Computed values

MS-B86bl gives ZnNi5 (P-62m) (remark: doubtful: it includes the strain energy of another functional's geometry) an energy relative to the Cmmm phase of 37.31 meV/atom.
HSE06 gives SrTlO6Br (P312) (on the lattice of SrTlO6I) (remark: doubtful: two programs disagree under PBEsol) a mean distance to the closest neighbouring atom of 1.939 Å and an average of the 6 shortest interatomic distances from the Br site of 1.796 Å.
When unstrained CaZrO3 (Pnma) is measured, the volume is 12.87 Å³/atom (diffraction). SevenNet-l3i5+D3(BJ) (machine-learned potential) predicts that orthorhombic CaZrO3 (Pnma) (+1.6% biaxial strain in the (010) plane) has a V/N of 13.3 Å³ per atom.
PET-MAD-S 1.6+D3(BJ) (machine-learned potential) gives AgCuGa2Te3Se (P1) (P1 order with 50% unlike pairs) a formation enthalpy of -0.32 eV/atom.
PBEsol predicts that FePd2Cu (I4/mmm) (spins up-up-down-down) has a theoretical energy gap of 0.00 eV.
r2SCAN gives Y8Pd (P-62m) (-2.4% biaxial strain in the (0001) plane, other dimensions held) a DOS within ~0.2 eV of EF of 1.158 states/eV per atom, an energy relative to the unstrained structure of 11.30 meV/atom and an average in-plane stress (σxx + σyy)/2 (tensile > 0) of -2.718 GPa.
PBEsol predicts that Sc2AuTl (P4/mmm) has a V/N of 20.7 Å³ per atom.
vdW-DF-cx predicts that Nb3B4 (Immm) (+4.5% shear strain between [010] and [100]) has a DOS within ~0.2 eV of EF of 0.297 states/eV per atom.
r2SCAN gives ordered TiSi0.5Ge0.5 (C2/m) (+1% biaxial strain in the (100) plane) a V/N of 15.4 Å³ per atom.
PBEsol+D3 gives ZnBi2 (P-3m1) a V/N of 25.9 Å³ per atom.
HSEsol gives TiNiCu4Al2 (Pmmm) (-2% biaxial strain in the (010) plane) a DOS within ~0.2 eV of EF of 0.417 states/eV per atom.
MACE-MPA-0 (machine-learned potential) predicts that MnCoNbSi2 (I-4m2) (remark: not the ground state) has an elastic tensor component C44 of 95.11 GPa, a ν (Hill average) of 0.300, a vL (polycrystal) of 6.715 km s⁻¹, a speed of sound (shear waves, polycrystal) of 3.590 km s⁻¹ and a θD from the mean sound velocity of 508.0 K.